L12-ordered CuAu$_3$; DFT-LDA (remark: doubtful); average DOS within approximately ±0.2 eV of the Fermi level 0.312 states/eV per atom
RuCo2Si6 (Immm); DFT (r2SCAN); average DOS within approximately ±0.2 eV of the Fermi level 0.414 states/eV per atom
spinel zinc indate; vdW-DF-C09; volume 12.9 Å^3/atom
indium monotelluride, isolated sheet; HSE06@PBE; calculated minimum direct band gap 2.345 eV
monoclinic Zn$_7$MgO$_8$ (Pm, No. 6), +1.6% (010) biaxial strain; PBE0@PBE; calculated minimum direct band gap 3.359 eV
orthorhombic SnGeO$_4$ (Cmmm, No. 65), -2% (001) biaxial strain; GW (G0W0@PBE); calculated band gap 2.95 eV
rhombohedral germanium selenide; DFT (PBEsol); Hill-averaged shear modulus G$_H$ 35.97 GPa; Young's modulus E in the Hill approximation 87.34 GPa; elastic constant C$_{11}$ 121.4 GPa; elastic constant C$_{12}$ 25.11 GPa; elastic constant C$_{13}$ 31.57 GPa; elastic constant C$_{33}$ 60.11 GPa
orthorhombic manganese silicon nitride (Pna2$_1$, No. 33), (001) plane strained biaxially by +3.6%, remaining dimensions unchanged; DFT (r2SCAN); calculated minimum direct band gap 2.760 eV
orthorhombic WGeSi (Ibam, No. 72), under uniaxial strain of -2.4% in the [010] direction; DFT (PBE); average DOS within approximately ±0.4 eV of the Fermi level 0.197 states/eV per atom
monoclinic LiGeTaO$_5$ (C2/c, No. 15), under uniaxial strain of +1.2% in the [010] direction; HSE06@PBE; calculated minimum direct band gap 5.790 eV
BiTiSc₂O₆ (R3); DFT (PBEsol); heat of formation -2.83 eV per atom
BaCuF4 (Cmc21), +1.5% biaxial strain in the (001) plane; rSCAN; total magnetic moment per atom 0.17 μB per atom
monoclinic Ru$_2$GeSi (P2$_1$, No. 4), (001) plane strained biaxially by -3%, remaining dimensions unchanged; hybrid DFT (HSE06) (remark: doubtful: the step to a band edge, which was taken from another method's bands, may not hold here); calculated minimum direct band gap 0.553 eV; vs lab value: unstrained RuSi0.5Ge0.5 (alloy, P213): band gap = 0.2 eV (electrical transport)
orthorhombic Hg$_2$Cd$_2$Cl$_3$I$_5$ (Pmm2, No. 25); PBE+D3(BJ); heat of formation -0.77 eV per atom
2H-SiC (P63mc), -2% uniaxial strain along [1-100]; DFT (PBE); average transverse strain 0.287 %
CaF2 (Fm-3m); DFT-LDA; wavenumber of the lowest-lying optical phonon at the Brillouin zone centre (negative if imaginary) 279.1 cm^-1; orientationally averaged electronic relative permittivity ε$_r$,∞ 2.363; vs lab value: electronic permittivity = 2.05 (fluorite, 300 K, FT-IR reflectivity and transmittance with Lorentz fit)